Simulation summary

At the r2SCAN meta-GGA level, Ca2Mg3CdNiS7 (R3m) shows a crystal density of 3.43 g/cm^3, an energy relative to competing phases of 74 meV per atom and a cohesive energy of 4.08 eV/atom. At the r2SCAN+rVV10 level, ZnSnSbAs (R3m) shows a bulk elastic modulus of 55 GPa. According to r2SCAN+U, FeIn$_2$GaAlO$_6$N (P6$_3$mc) has a bulk elastic modulus of 196 GPa. According to r2SCAN meta-GGA, Mn$_3$Ir$_{25}$ (R3) has a shear modulus μ of 210 GPa and an E-modulus of 521 GPa. According to r2SCAN+U, FrFe2Cl7 (P2/c) has a largest site-resolved magnetic moment of 3.98 Bohr magnetons, a saturation magnetization of 0.00 T and an energy gain of the FM state over the most stable alternative spin configuration of -2 meV per magnetic atom. At the r2SCAN+rVV10 level, MoTeSe (Cm) shows a magnetic moment of 0.00 Bohr magnetons per atom. According to G₀W₀@HSE06 with spin-orbit coupling, AgSbSe2 (R-3m) has an E$_{inv}$ (G0W0, negative for inverted bands) of 0.93 eV, an energy margin of the topological classification (G0W0) of 0.93 eV and a lasting inversion energy from one-shot GW of 0.93 eV. Experiment gives Ta (P-421m) a volume of 18.44 Å³/atom (295 K, diffraction). At the r2SCAN meta-GGA level, A15 tantalum shows a mean atomic volume of 18.5 Å³/atom.